HSE06 hybrid DFT gives tetragonal CaNi2As2 (space group No. 139) (on the lattice of CaRu2As2) a calculated band gap of 0.00 eV. When unstrained CaNi2As2 (I4/mmm) is measured, the band gap is 0 eV (a metal, no gap).